Simulation summary

According to hybrid DFT (HSE06), Ga4TeS3Se2 (space group Cm) (remark: doubtful: the cell and its end members may not have kept one structure) has an energy of mixing from Ga2S2Se and Ga2Te2Se in the I41md structure of 4.646 meV/atom.
At the vdW-DF-cx level, monoclinic La4Te3SeS3 (space group C2, monoclinic) shows a formation energy of -1.86 eV/atom.
According to SevenNet-0 (machine-learned potential), hexagonal calcium molybdenum nitride CaMoN2 (space group P6_3/mmc, hexagonal) has a lowest optical phonon at the zone centre (negative if imaginary) of 98.35 cm⁻¹.
At the r²SCAN+D3(BJ)-ATM+SOC level, monoclinic AlLuBr4Cl2 (space group C2, monoclinic) shows a volume of 28.6 Å³/atom.
At the r²SCAN+D4 level, rhombohedral cesium thallium oxide CsTlO2 (space group R-3m, rhombohedral) shows a mean electronic relative permittivity of 5.105 and a long-wavelength refractive index (mean over directions) of 2.259.
According to r²SCAN+rVV10, monoclinic CdCu2SiS3Se (space group Cm, monoclinic) has a theoretical smallest direct gap of 1.223 eV.
At the DFT (PBEsol) level, rhombohedral francium rubidium silver phosphide FrRb2Ag3P2 (space group R-3m, rhombohedral) shows a theoretical smallest direct gap of 1.230 eV.
At the DFT (r2SCAN) level, monoclinic Sr-Mg-In-Pd compound SrMg2In3Pd2 (space group Cm, monoclinic) shows a mean distance from Mg to its 2 nearest neighbours of 2.653 Å and a mean distance from In to its 2 nearest neighbours of 2.780 Å.
At the DFT (r2SCAN) level, rhombohedral barium metatitanate (ε_[11-20] = +0.5%, uniaxial) shows a volume of 13.0 Å³/atom. Experimentally, unstrained BaTiO3 (R3m) has a volume of 12.83 Å³/atom (diffraction).
At the DFT (r2SCAN) level, GeSi7 (space group I-42m) (+3% biaxial strain in the (001) plane) shows a strain normal to the (001) plane of -2.194 %.
According to DFT-LDA, wurtzite SiGe (space group P6_3mc, hexagonal) ([11-20], [0001] shear strain component = +2.4%) (remark: without LO-TO splitting) has a highest zone-center phonon frequency of 415 cm-1. Measurements on Si0.5Ge0.5 (diamond-type random alloy, Fd-3m) find a highest zone-centre phonon of 490 cm⁻¹ (film, 300 K, Raman scattering).
According to DFT (r2SCAN), α-tungsten diphosphide (+1.5% (100) biaxial strain) (remark: without LO-TO splitting) has a highest zone-center phonon frequency of 478 cm-1. Experimentally, unstrained WP2 (C2/m) has a highest zone-centre phonon of 508 cm⁻¹ (single crystal, Raman scattering).
At the DFT (PBEsol) level, ZnCdAt4 (space group P2221) (2 + 2 superlattice) shows an elastic Debye temperature of 86.34 K.
According to rVV10, trigonal InGeCrF6 (space group P3, trigonal) (ε_[11-20] = -0.75%, uniaxial) has a theoretical band gap of 2.05 eV.
At the DFT (PBEsol) level, trigonal Al4AsN3 (space group P3m1, trigonal) shows a formation energy of -0.98 eV/atom.
According to MACE-MPA-0 (machine-learned potential), cubic barium titanium tantalum oxide Ba2TiTaO6 (space group Fm-3m, cubic) has a shear modulus (Hill average) of 86.86 GPa, a Young's modulus (Hill average) of 219.2 GPa, an elastic constant C11 of 261.1 GPa, an elastic constant C12 of 99.72 GPa, an elastic constant C44 of 91.24 GPa and a Poisson's ratio (Hill average) of 0.262.